Crystal & Space group & Case & Method & Remark & Average volume per atom [Å³ per atom] & experimental value \\
\hline
MgLaCo2Sb2 & No. 164 & - & PBEsol & - & 19.4 & - \\
In4Sn4Bi3Sb & P-43m & at 0.5 GPa & r²SCAN & - & 32.9 & - \\
BaLaNO & No. 29 & - & MACE-MPA-0 (machine-learned potential) & doubtful: it relaxed to a cell whose proportions differ from the given one's by over 8% & 23.4 & - \\
C6N6O3 & No. 14 & pressurized to 2 GPa & r2SCAN+D3(BJ) & - & 11.5 & C6N6O3 (P21/c) at ambient pressure: volume 13.90 Å³/atom (293 K, diffraction) \\